Simulation summary

According to LDA, YLa (P-6m2) has a volume per atom of 31.3 A^3/atom. According to HSE06+D3(BJ), In3Ga5Se5S3 (P3m1) has an effective mass of electrons of 0.16 m_0. Measurements on BaTi2O5 (C2) find a band gap of 3.4 eV (single crystal, optical absorption edge). At the GW (G₀W₀@HSE06) level, BaTi2O5 (Pmmn) shows a theoretical energy gap of 5.97 eV. In experiments on YTiGe (P4/nmm), the volume is 20.85 Å³/atom (diffraction). According to r2SCAN, YTiGe (P4/nmm) has a volume per atom of 21.0 A^3/atom. According to AM05+SOC, CrRh4 (I4/m) (-1% uniaxial strain along [100]) has an average DOS within approximately ±0.2 eV of the Fermi level of 1.125 states/eV per atom, a maximum atom-resolved spin moment of 1.891 μB and a maximum on-site orbital magnetic moment (absolute value) of 0.017 μB. At the PBEsol level, C3Si4Ge7 (R3m) shows a formation energy per atom of 0.46 eV/atom. As measured, unstrained MgTe (F-43m) has a band gap of 3.5 eV (quoted in the Experimental column of Table 1). According to HSE06, MgTe (F-43m) (on the lattice of MnTe) has a theoretical energy gap of 3.37 eV. Experimentally, AgGaSe2 (chalcopyrite, I-42d) has a band gap of 1.83 eV (300 K). At the HSE06 level, AgGaSe2 (P-4m2) shows a theoretical energy gap of 0.95 eV.